First-principles data

[PBEsol] face-centered cubic Ni: elastic constant C12 = 180.7 GPa, elastic constant C44 = 150.6 GPa, largest spin moment on one atom = 0.638 μB, Poisson's ratio (Hill average) = 0.292, longitudinal speed of sound in a polycrystal = 6.283 km/s, transverse speed of sound in a polycrystal = 3.406 km/s; vs experimental value: C12 152 GPa (single crystal, 298 K), C44 124.7 GPa (cubic, single crystal, 298 K), ordered moment 0.6 μB (fcc, for Ni, 0 K, neutron diffraction), Poisson's ratio 0.31 (fcc), longitudinal speed of sound 5.63 km/s (polycrystal, 293 K), transverse speed of sound 2990 m/s (polycrystal, unmagnetized)
[PBE] beta-Co: elastic constant C12 = 170.5 GPa, elastic constant C44 = 145.0 GPa, largest spin moment on one atom = 1.714 μB; vs experimental value: C12 160 GPa (298 K), C44 92 GPa (298 K); Co (cubic close-packed (fcc), nanocrystalline, Fm-3m): ordered moment 1.8 μB (film, 21.6 nm, for Co, 300 K, SQUID magnetometry)